Computed values

crystal & space group & case & functional & remark & result & experiment \\
\hline
Ag₂CuAuPd₂Sn₂ & Pm, No. 6 & superlattice with 2/2 periodicity & GGA-PBEsol & - & calculated band gap 0.00 eV & - \\
SnSb₂Se₂Te₂ & - & 2D slab, bilayer, one layer rotated by 180°, Te directly above Sn & PBE+D3(BJ) & - & binding energy of the two layers 0.427 J/m² & - \\
niobium chromium ruthenium nitride (NbCr₂RuN₂) & P4mm, No. 99 & - & r2SCAN meta-GGA & doubtful & density of states within about 0.4 eV of the Fermi level 0.563 states/eV per atom; spin polarisation near the Fermi level 50.11 %; largest spin moment on one atom 1.449 μB & - \\
TaSSe & - & 2D slab & PBE+D3(BJ) & doubtful & work function 5.68 eV & - \\
rock-salt CaTe & - & - & PET-MAD-S 1.6 (machine-learned potential) & - & volume 32.6 Å³/atom & volume = 31.93 Å³/atom (diffraction) \\
Ge₂NbSiC₂Sn₂ & P3m1, No. 156 & superlattice with 2/2 periodicity & WC & - & density of states within about 0.4 eV of the Fermi level 0.477 states/eV per atom & - \\
AgAlTe2 & P3m1 & - & GGA-PBEsol & - & volume 30.3 Å³/atom & AgAlTe2 (I-42d): volume = 29.31 Å³/atom (diffraction) \\
ZrSeTe & - & 2D slab, 2L, θ = 0°, Te-over-hollow registry & DFT-LDA & doubtful: the smearing may have much effect on the result & ionization potential 5.61 eV & - \\
GeSb₂Se₄ & - & 2D slab & HSE06 hybrid DFT & doubtful & ionization potential 5.80 eV & - \\
ordered Zr₀.₅Ti₀.₅ & P-3m1, No. 164 & superlattice with 4/4 periodicity & GGA-PBE & - & density of states within about 0.4 eV of the Fermi level 1.214 states/eV per atom & - \\
Al2TeSe & - & sheet, two layers, turned 180°, Se over a hollow & HSE06@PBE & - & calculated smallest direct gap 2.494 eV & - \\
sodium lithium telluride (NaLiTe) & P4/nmm, No. 129 & - & MACE-MPA-0+D3(BJ) (machine-learned potential) & - & formation energy -1.04 eV/atom & - \\
ordered PdGe₀.₅Si₀.₅ & Pmc2₁, No. 26 & - & GGA-PBE & - & volume 15.8 Å³/atom & - \\
bismuth selenide (Bi₂Se₃) & - & 2D slab, bilayer, one layer rotated by 180°, Se directly above Bi & DFT-LDA & - & binding energy of the two layers 0.252 J/m² & - \\
CsCl-type LiMg & - & - & GGA-PBEsol & - & density of states within about 0.4 eV of the Fermi level 0.409 states/eV per atom; shear modulus (Hill average) 17.31 GPa; Young's modulus (Hill average) 42.59 GPa; elastic constant C11 36.80 GPa; elastic constant C12 21.05 GPa; elastic constant C44 29.12 GPa & - \\
zirconium sulfide (ZrS₂) & - & 2D slab, bilayer, 180° twist, S on top of S & HSE06 hybrid DFT & - & ionization potential 7.04 eV & - \\